MACE-MPA-0 (machine-learned potential) run on MgZnSi2O6 in R3 (remark: without LO-TO splitting) finished: highest zone-center phonon = 750 cm-1
DFT (PBEsol) run on NaLiZrMoO6 in R3 (remark: without LO-TO splitting) finished: highest zone-center phonon = 875 cm-1
CHGNet 0.3.0 (machine-learned potential) run on ZnSeO4 in P2/c (remark: without LO-TO splitting) finished: highest zone-center phonon = 737 cm-1
DFT (PBE) run on wurtzite MgTe, -1.5% biaxial strain in the (0001) plane (remark: without LO-TO splitting) finished: highest zone-center phonon = 263 cm-1
Tersoff (force field) run on SiGe in R-3m, -1.5% biaxial strain in the (11-20) plane (remark: without LO-TO splitting) finished: highest zone-center phonon = 522 cm-1 [lab value: Si0.5Ge0.5 (diamond-type random alloy, Fd-3m): highest zone-centre phonon = 490 cm⁻¹ (film, 300 K, Raman scattering)]
DFT (PBEsol) run on BaTiO3 in Amm2, -1.5% uniaxial strain along [001] (remark: without LO-TO splitting) finished: highest zone-center phonon = 503 cm-1 [lab value: unstrained BaTiO3 (Amm2): highest zone-centre phonon = 532 cm⁻¹ (Raman scattering)]
DFT (PBEsol) run on K2NiO2 in I4/mmm, -1.2% biaxial strain in the (001) plane (remark: without LO-TO splitting) finished: highest zone-center phonon = 828 cm-1
DFT (PBE) run on MoP in P-6m2, -1% uniaxial strain along [11-20] (remark: without LO-TO splitting) finished: highest zone-center phonon = 401 cm-1 [lab value: unstrained MoP (P-6m2): highest zone-centre phonon = 409 cm⁻¹ (single crystal, Raman at room temperature)]
MACE-MPA-0 (machine-learned potential) run on Ca3NbCAs2 in P-6m2 (remark: without LO-TO splitting) finished: highest zone-center phonon = 396 cm-1
MACE-MPA-0 (machine-learned potential) run on Fe2Pt3Pd3 in P4mm (remark: without LO-TO splitting) finished: highest zone-center phonon = 206 cm-1
EAM (force field) run on Ag2Co3 in R-3m (remark: without LO-TO splitting) finished: highest zone-center phonon = 291 cm-1
r2SCAN meta-GGA run on Al4P2AsSb in Pmm2, -3% biaxial strain in the (010) plane, other dimensions held (remark: without LO-TO splitting) finished: highest zone-center phonon = 445 cm-1
PET-MAD-S 1.6 (machine-learned potential) run on beta-CoAl, +0.75% uniaxial strain along [001] (remark: without LO-TO splitting) finished: highest zone-center phonon = 352 cm-1
PET-OMat-S (machine-learned potential) run on Ru2IrNi in P-6m2 (remark: without LO-TO splitting) finished: highest zone-center phonon = 249 cm-1
DFT (PBEsol) run on ordered Sn0.25Si0.75 in P-4m2, on the lattice of GeSi3 (remark: without LO-TO splitting) finished: highest zone-center phonon = 530 cm-1
rev-vdW-DF2 run on WOSe in P-6m2, -3% uniaxial strain along [0001] (remark: without LO-TO splitting) finished: highest zone-center phonon = 672 cm-1
MACE-MPA-0 (machine-learned potential) run on GaAlPSb in P3m1 (remark: without LO-TO splitting) finished: highest zone-center phonon = 368 cm-1
DFT (PBEsol) run on TiO2 in P42/nmc (remark: without LO-TO splitting) finished: highest zone-center phonon = 668 cm-1 [lab value: TiO2 (rutile, P42/mnm): highest zone-centre phonon = 826 cm⁻¹ (Raman-active B2g mode)]
DFT (PBEsol) run on ordered Ga1.5Al0.5O3 in R3, +1.5% uniaxial strain along [0001] (remark: without LO-TO splitting) finished: highest zone-center phonon = 678 cm-1
DFT (PBE) run on AlWN2 in P-3m1 (remark: without LO-TO splitting) finished: highest zone-center phonon = 706 cm-1
DFT (PBE) run on InGaAsSb in Pmm2, on the lattice of InGaPSb (remark: without LO-TO splitting) finished: highest zone-center phonon = 229 cm-1
DFT (PBEsol) run on InAl2N3 in P3m1, -1.5% biaxial strain in the (0001) plane (remark: without LO-TO splitting) finished: highest zone-center phonon = 795 cm-1
SevenNet-0 (machine-learned potential) run on KBiHf2O6 in P4/mmm (remark: without LO-TO splitting) finished: highest zone-center phonon = 743 cm-1
DFT (PBEsol) run on PbSb2O6-type CaSb2O6 in P-31m, +2.25% uniaxial strain along [1-100] (remark: without LO-TO splitting) finished: highest zone-center phonon = 646 cm-1